{"compound": "discandium trisulfide (Sc2S3)", "space_group": "R-3", "system": "pressurized to 1.5 GPa", "method": "DD-RSH-CAM", "calculated band gap [eV]": 2.78, "experimental value": "Sc2S3 (Fddd) at ambient pressure: band gap = 2.8 eV"}
{"compound": "BiCuO4", "space_group": "Cmmm", "system": "+1% (001) biaxial strain", "method": "MGGAC", "calculated band gap [eV]": 0.00}
{"compound": "CdZn2S3", "space_group": "Cc", "system": "at 8 GPa", "method": "HSE06", "calculated band gap [eV]": 3.12}
{"compound": "AgCuS", "space_group": "P63/mmc", "system": "on the lattice of NaCuS", "method": "HSE03", "calculated band gap [eV]": 0.00, "experimental value": "unstrained AgCuS (room-temperature orthorhombic (beta), Cmc21): band gap = 0.9 eV (optical diffuse reflectance)"}